First-principles data

DFT-r2SCAN gives orthorhombic In₄RhNiSc₂ in #38 a volume of 19.6 Å3/atom.
r2SCAN+rVV10 gives BaPb2Sb2 in R-3m a volume of 36.3 Å3/atom.
r2SCAN+rVV10 predicts that C$_{11}$H$_{15}$BO$_{3}$ in P-1 has a volume of 8.2 Å3/atom.
r2SCAN+U predicts that Sr$_{2}$MnIrO$_{6}$ in I4/m has a volume of 12.2 Å3/atom.
DFT-r2SCAN gives VRu$_{4}$Si$_{3}$ in P4/mmm a volume of 12.6 Å3/atom.
r2SCAN+U gives KNiOs2O8 in C2/m a volume of 13.7 Å3/atom.
DFT-r2SCAN predicts that Gd$_{2}$YTaO$_{7}$ in Cmcm has a volume of 13.5 Å3/atom.
DFT-r2SCAN predicts that AgInF6 in R-3 has a volume of 13.9 Å3/atom.
DFT-r2SCAN predicts that Cu$_{2}$CoGa in P4/mmm has a volume of 12.0 Å3/atom.
DFT-r2SCAN predicts that CoPdSn$_{4}$ in P4/mmm has a volume of 20.9 Å3/atom.
r2SCAN+U predicts that MnGa2O4 in C2/m has a volume of 10.8 Å3/atom.
DFT-r2SCAN predicts that Pd$_{8}$Sn$_{2}$Bi in C2/m has a volume of 17.0 Å3/atom.
r2SCAN+rVV10 predicts that TlYGeBr6 in P312 has a volume of 34.7 Å3/atom.
r2SCAN+rVV10 gives KTlCuCl$_{3}$ in Cmcm a volume of 25.2 Å3/atom.
DFT-r2SCAN predicts that ZrNbCo$_{2}$ in P2$_{1}$/m has a volume of 15.3 Å3/atom.
DFT-r2SCAN gives Sc$_{2}$ZrGaN in P4/mmm a volume of 16.9 Å3/atom.
DFT-r2SCAN gives Sc$_{4}$Ru$_{7}$Ge$_{6}$ in Im-3m a volume of 15.7 Å3/atom.
DFT-r2SCAN gives Mg$_{3}$Zn$_{8}$Ga in R3m a volume of 16.1 Å3/atom.
DFT-r2SCAN gives Sc3WMn8 in P1 a volume of 15.8 Å3/atom.
r2SCAN+rVV10 predicts that Pb$_{2}$SBr$_{2}$ in Cmcm has a volume of 30.9 Å3/atom.
DFT-r2SCAN predicts that Y$_{12}$Fe$_{2}$In$_{3}$ in I4/mmm has a volume of 28.2 Å3/atom.
DFT-r2SCAN gives La2Zn4In3Ga in P-4m2 a volume of 22.1 Å3/atom.
DFT-r2SCAN gives Ga$_{5}$Al$_{2}$ in C2/c a volume of 17.9 Å3/atom.
DFT-r2SCAN predicts that Ta$_{2}$CrRh in P4/mmm has a volume of 15.2 Å3/atom.
DFT-r2SCAN gives ScAg$_{2}$Ga$_{2}$ in R-3m a volume of 17.7 Å3/atom.
DFT-r2SCAN predicts that TiNbSn$_{4}$ in I4/mcm has a volume of 22.6 Å3/atom.
r2SCAN+U+rVV10 predicts that Cs2KMnI6 in P-3m1 has a volume of 46.2 Å3/atom.
DFT-r2SCAN predicts that Sr$_{2}$Pt$_{4}$CuAl$_{3}$ in P-4m2 has a volume of 19.4 Å3/atom.
r2SCAN+U gives PuOCl in P4/nmm a volume of 18.5 Å3/atom. In the lab, it shows a volume of 18.22 Å³/atom (diffraction).
r2SCAN+rVV10 gives Fr$_{2}$EuBr$_{4}$ in I4/mmm a volume of 44.4 Å3/atom.
DFT-r2SCAN predicts that La$_{3}$Rh in Cmcm has a volume of 31.7 Å3/atom.
DFT-r2SCAN gives Ti$_{5}$Ru$_{4}$Pd in P4/mmm a volume of 14.6 Å3/atom.